Computed values

Formula & Space group & Case & Method & Remark & Result & measured \\
\hline
MgSO4 & Pnma & N substituting for O (site 2 of 3), 6.25% N & PBE0@PBE & - & theoretical largest energy gap near the Fermi level 4.345 eV; theoretical electronic gap between occupied and empty levels 3.542 eV; M$_{tot}$ per cell 1 Bohr magnetons; largest local spin magnetic moment μ$_{spin}$ 0.269 Bohr magnetons & - \\
ordered GaSe$_{0.5}$S$_{0.5}$ & P3m1 & - & PBE+D4 & - & theoretical largest energy gap near the Fermi level 1.088 eV; theoretical electronic gap between occupied and empty levels 1.088 eV & - \\
rutile MgF2 & P42/mnm & Au substituting for Mg, under +1.5% of biaxial strain in the (001) plane, 1 in 8 & AM05 & - & theoretical largest energy gap near the Fermi level 2.644 eV; theoretical electronic gap between occupied and empty levels 0.281 eV & undoped MgF2 (P42/mnm): band gap 12.4 eV (reflectance) \\
NaY2CuS4 & Cmcm & As substituting for S (next to 2 Cu), 6.25% As & r²SCAN+rVV10 & - & theoretical largest energy gap near the Fermi level 0.712 eV; theoretical electronic gap between occupied and empty levels 0.000 eV & - \\
Y$_3$ScO$_6$ & P3m1 & $\mathrm{Cl_{O}}$ (next to 4 Y), 1 out of 18 & DFT (LDA) & - & theoretical largest energy gap near the Fermi level 3.351 eV; theoretical electronic gap between occupied and empty levels 0.000 eV & - \\
ordered SnS$_{1.5}$Se$_{0.5}$ & Imm2 & $\mathrm{Cl_{Se}}$, 1 out of 4 & TPSS & - & theoretical largest energy gap near the Fermi level 0.722 eV; theoretical electronic gap between occupied and empty levels 0.000 eV & - \\
WMoS$_2$Se$_2$ & Pm & - & HSE06@PBE & - & theoretical largest energy gap near the Fermi level 1.283 eV; theoretical electronic gap between occupied and empty levels 1.283 eV & WMoS2Se2 (alloy, P63/mmc): optical gap 1.74 eV (nanostructure, UV-Vis absorbance) \\
ordered In$_{0.5}$Al$_{0.5}$Sb & R3m & $\mathrm{Vac_{Al}}^{×}$, supercell size: 28 atoms & DFT-PBE & doubtful: the moment doesn't fit the electron count, so bands are partly filled on this k-mesh & theoretical largest energy gap near the Fermi level 0.373 eV; theoretical electronic gap between occupied and empty levels 0.000 eV & - \\
Ga$_6$Se$_5$S & - & 2D slab & DFT-PBE & - & theoretical largest energy gap near the Fermi level 2.029 eV; theoretical electronic gap between occupied and empty levels 2.029 eV & - \\
orthorhombic CsAlH$_4$ & - & - & DFT-r2SCAN & - & theoretical largest energy gap near the Fermi level 5.498 eV; theoretical electronic gap between occupied and empty levels 5.498 eV & - \\
CdHgZnSe3 & Imm2 & neutral Hg vacancy, 30-atom cell & DFT-PBE & doubtful: the moment doesn't fit the electron count, so bands are partly filled on this k-mesh & theoretical largest energy gap near the Fermi level 0.414 eV; theoretical electronic gap between occupied and empty levels 0.000 eV & - \\
ilmenite NaSbO$_3$ & - & - & DFT (LDA) & - & theoretical largest energy gap near the Fermi level 2.635 eV; theoretical electronic gap between occupied and empty levels 2.635 eV & band gap 3.6 eV (ilmenite) \\
SnSi3Ge4 & P-43m & neutral Sn-on-Ge antisite, 32-atom cell & HSE06@PBE & - & theoretical largest energy gap near the Fermi level 0.679 eV; theoretical electronic gap between occupied and empty levels 0.679 eV & - \\
rock-salt SrSe & - & - & PBE+D3(BJ) & - & theoretical largest energy gap near the Fermi level 2.543 eV; theoretical electronic gap between occupied and empty levels 2.543 eV & band gap 3.81 eV (single crystal, optical spectra) \\
Mg2CdZnO4 & Cm & neutral O vacancy (site 2 of 8), 32-atom cell & DFT-HSE06 & - & theoretical largest energy gap near the Fermi level 2.187 eV; theoretical electronic gap between occupied and empty levels 2.187 eV & - \\
rock-salt AgCl & Fm-3m & $\mathrm{S_{Cl}}$, 25% S-doped & DFT-r2SCAN & - & theoretical largest energy gap near the Fermi level 0.822 eV; theoretical electronic gap between occupied and empty levels 0.000 eV & undoped AgCl (Fm-3m): band gap 3.33 eV \\